| Compound | Symmetry | System | Theory | Calculated band gap [eV] | expt. |
|---|---|---|---|---|---|
| Al<sub>2</sub>AsGa<sub>2</sub>Sb<sub>3</sub> | Fmm2 | Aem2 configuration | r²SCAN50 | 3.01 | - |
| C<sub>3</sub>H<sub>5</sub>N<sub>9</sub> | P-1 | - | rVV10 | 3.05 | - |
| HgPd<sub>5</sub> | C2/m | - | HSE06 | 0.00 | - |
| Au2CdGeS4 | Pmn21 | +1.6% biaxial strain in the (100) plane | HSEsol | 1.96 | - |
| ordered KBr<sub>0.5</sub>I<sub>0.5</sub> | P4/mmm | - | r²SCAN0 | 6.17 | - |
| CdMg<sub>4</sub>SeTe<sub>4</sub> | Imm2 | - | HSE06 | 2.65 | - |
| C<sub>6</sub>H<sub>10</sub>N<sub>2</sub>O<sub>4</sub> | Ibam | at p = 6 GPa | HSE06+D3 | 2.24 | - |
| AgAl<sub>4</sub>Co<sub>2</sub>Ni | Pmm2 | fixed Co<sub>2</sub>NiCuAl<sub>4</sub> cell | HISS | 0.00 | - |
| La2CdPtO6 | R-3 | +1.2% uniaxial strain along [1-100] | evGW@r²SCAN | 4.09 | - |
| K2CdSnI6 | R3 | - | HLE16 | 1.88 | - |
| Ag<sub>2</sub>CaS<sub>4</sub>Si | Pmn2<sub>1</sub> | under biaxial strain of -1.5% in the (001) plane | HSE06 | 2.99 | - |
| BaLaTi2O6 | P4/mmm | at 20 GPa | HSE06 | 0.00 | - |
| C<sub>6</sub>H<sub>3</sub>Cl<sub>2</sub>NO<sub>2</sub> | P2<sub>1</sub>/m | - | GW (G₀W₀@r²SCAN) | 5.15 | - |
| AlCNb<sub>2</sub> MAX phase | P6<sub>3</sub>/mmc | - | rSCAN | 0.00 | band gap 0 eV (a metal, no gap) |
| Ni | R-3m | - | WC | 0.00 | Ni (Fm-3m): band gap 0 eV (a metal, no gap) |
| B2 VRu | Pm-3m | at 8 GPa | HISS | 0.00 | VRu (CsCl type, Pm-3m) at ambient pressure: band gap 0 eV (a metal, no gap) |
| Bi2Te3 | R-3m | - | SCAN | 0.00 | band gap 0.15 eV (rhombohedral tetradymite, spectroscopy) |
| Nb<sub>3</sub>Ta<sub>10</sub> | P-1 | - | LDA | 0.00 | - |
| Ba<sub>2</sub>S<sub>6</sub>SnTi | P4mm | - | HSE12s | 0.60 | - |
| PbS<sub>2</sub>Sn | Amm2 | fixed PbSnSe<sub>2</sub> cell | HSE06@PBE | 1.48 | unstrained PbS2Sn (Pnma): optical gap 1.05 eV |
| MnO<sub>3</sub>Zr | R3c | under biaxial strain of +1.5% in the (0001) plane | r2SCAN | 2.85 | - |
| Ge<sub>4</sub>Ir | P3<sub>1</sub>21 | -4.5% (0001) biaxial strain, out-of-plane dimension fixed | HSE06 | 0.00 | - |
| CdCr<sub>2</sub>O<sub>6</sub>V | R3 | uniaxial strain ∥ [11-20]: +1% | PBEsol+DMFT | 0.84 | - |
| AgF<sub>2</sub>H | R-3m | at p = 8 GPa | PBEsol | 1.43 | - |